Task: estimate the DFT-PBEsol result for MoMnCo6 [Amm2] (remark: doubtful: the cells may be in different spin or electronic states, so their differences needn't come from the stated change).
Answer: average volume per atom 10.7 Å³ per atom

Q: What does PET-MAD-S 1.6 (machine-learned potential) give for ThPo2Br2 [C2/m]?
A: The average volume per atom is 36.4 Å³ per atom.

Q: What does DFT-r2SCAN give for LaScVAsO8 [I-4m2]?
A: The average volume per atom is 13.4 Å³ per atom.

Task: estimate the DFT-PBEsol result for Ir5Au [P2/m].
Answer: average volume per atom 14.5 Å³ per atom

Q: What does PET-OMat-S (machine-learned potential) give for NaCd4P3 [R-3m]?
A: The average volume per atom is 23.5 Å³ per atom.

Q: What does DFT-r2SCAN give for YbNiAl [P-62m]?
A: The average volume per atom is 17.5 Å³ per atom.

Q: What does PET-OMat-S (machine-learned potential) give for La2AsBi [R-3m]?
A: The average volume per atom is 33.1 Å³ per atom.

Task: estimate the DFT-r2SCAN result for BaSiGe [Amm2].
Answer: average volume per atom 27.2 Å³ per atom

Task: estimate the DFT-r2SCAN result for TaSe4 [P4/mcc].
Answer: average volume per atom 22.9 Å³ per atom

Task: estimate the rev-vdW-DF2 result for Si2Ge3C3 [Cm].
Answer: average volume per atom 14.0 Å³ per atom

Task: estimate the DFT-HSE06 result for CaHgO2 [R-3m].
Answer: average volume per atom 17.5 Å³ per atom

Q: What does DFT-PBEsol give for NaTlS2 [C2/m]?
A: The average volume per atom is 21.9 Å³ per atom.

Q: What does DFT-r2SCAN give for GaAl4As4Sb [C2]?
A: The average volume per atom is 24.0 Å³ per atom.

Q: What does DFT-PBEsol give for HfAu5 [Cmmm]?
A: The average volume per atom is 17.6 Å³ per atom.

Task: estimate the HSE06+D3(BJ) result for As4S3O [P1].
Answer: average volume per atom 20.8 Å³ per atom

Q: What does r2SCAN+D3(BJ) give for Nb3S4 [P-3m1]?
A: The average volume per atom is 16.9 Å³ per atom.

Q: What does DFT-r2SCAN give for Zr4Pd4SnGeSi2 [Pm]?
A: The average volume per atom is 19.5 Å³ per atom.

Task: estimate the GAM result for LiSnAs [R-3m] (remark: doubtful: it relaxed to a cell whose proportions differ from the given one's by over 8%).
Answer: average volume per atom 25.8 Å³ per atom

Q: What does DFT-r2SCAN give for HfTi3Ta4Si4 [Amm2]?
A: The average volume per atom is 16.9 Å³ per atom.

Task: estimate the DFT-r2SCAN result for Ga2NAs [R3m].
Answer: average volume per atom 16.8 Å³ per atom

Task: estimate the vdW-DF2 result for ZrTiVSe6 [Cm].
Answer: average volume per atom 26.2 Å³ per atom

Task: estimate the BEEF-vdW result for Hf4Ni7PdSn4 [P-43m].
Answer: average volume per atom 16.0 Å³ per atom

Q: What does PET-OMat-S (machine-learned potential) give for LuScB2O6 [R-3]?
A: The average volume per atom is 10.8 Å³ per atom.

Task: estimate the DFT-PBEsol result for PtSeTe [C2/m].
Answer: average volume per atom 22.6 Å³ per atom

Q: What does DFT-r2SCAN give for Ti2TaFe [P4/mmm]?
A: The average volume per atom is 15.1 Å³ per atom.

Task: estimate the PET-OMat-S (machine-learned potential) result for InBiTe2 [R-3m].
Answer: average volume per atom 35.0 Å³ per atom

Task: estimate the LC-ωPBE result for Ca3PCl3 [Pm-3m].
Answer: average volume per atom 26.3 Å³ per atom
When it is measured, the volume is 26.22 Å³/atom (diffraction).

Task: estimate the SevenNet-0 (machine-learned potential) result for Ba2CoN2 [I4/mmm].
Answer: average volume per atom 22.1 Å³ per atom

Task: estimate the r2SCAN+rVV10 result for Ta2Nb2Mn [I4/mmm].
Answer: average volume per atom 16.3 Å³ per atom

Task: estimate the WC result for Ba2SH2 [P-3m1].
Answer: average volume per atom 24.8 Å³ per atom

Task: estimate the DFT-r2SCAN result for CdHg2SSe2 [Cmc2_1].
Answer: average volume per atom 28.1 Å³ per atom

Q: What does DFT-PBEsol give for Zr3GaC [Cmcm]?
A: The average volume per atom is 17.3 Å³ per atom.